{"compound": "Au2In3Sn", "space_group": "R3m", "system": "+1.5% uniaxial strain along [1-100]", "method": "DFT-PBEsol", "volume [Å³ per atom]": 23.8}
{"compound": "monoclinic O₃Y₂", "method": "DFT (LDA)", "remark": "doubtful: it includes the strain energy of another functional's geometry", "energy relative to the Ia-3 structure [meV/atom]": 21.62}
{"compound": "MoSe₄W", "system": "isolated sheet, under an in-plane biaxial strain of +1%", "method": "DFT-PBEsol", "lowest optical phonon at the zone centre (negative if imaginary) [cm⁻¹]": 100.2}
{"compound": "W3Ag2", "space_group": "Fmmm", "method": "DFT-PBEsol", "computed band gap [eV]": 0.00}
{"compound": "HfO₈Si₂Ti", "space_group": "I4̄m2", "system": "+1.2% (001) biaxial strain", "method": "DFT-PBE", "remark": "doubtful", "electron effective mass [electron masses]": 3.73}
{"compound": "As₄In₆NP", "space_group": "Pmm2", "system": "-1.2% (001) biaxial strain", "method": "DFT-PBEsol", "lattice constant a [Å]": 4.092, "lattice constant b [Å]": 12.41, "lattice constant c [Å]": 5.896, "density [g/cm³]": 5.734, "mean distance to the nearest neighbour [Å]": 2.442, "shortest distance from As to its first shell of neighbours [Å]": 2.596}
{"compound": "Ge₂SnTe₃", "space_group": "Cm", "method": "DFT-PBEsol", "computed smallest direct gap [eV]": 0.387}
{"compound": "Na2KAlF6", "space_group": "Fm-3m", "method": "DFT-PBEsol", "formation energy [eV per atom]": -2.97}
{"compound": "AlB2-type B₂Hf", "system": "8 GPa", "method": "DFT-PBEsol", "volume [Å³ per atom]": 9.5, "measured": "B2Hf (P6/mmm) at ambient pressure: volume = 9.90 Å³/atom (diffraction)"}
{"compound": "CGe₃Si", "space_group": "R3m", "method": "PET-OMat-S (machine-learned potential)", "volume [Å³ per atom]": 18.3}
{"compound": "AgAu₃Pd₂", "space_group": "C2/m", "system": "+0.5% (001) biaxial strain", "method": "SevenNet-l3i5 (machine-learned potential)", "energy relative to the unstrained cell [meV/atom]": 0.424, "mean in-plane stress, positive in tension [GPa]": 0.781}
{"compound": "Li2Ga", "space_group": "P-62m", "system": "on the lattice of Ag2Ga", "method": "DFT-PBEsol", "density of states at the Fermi level [states/eV per atom]": 0.403}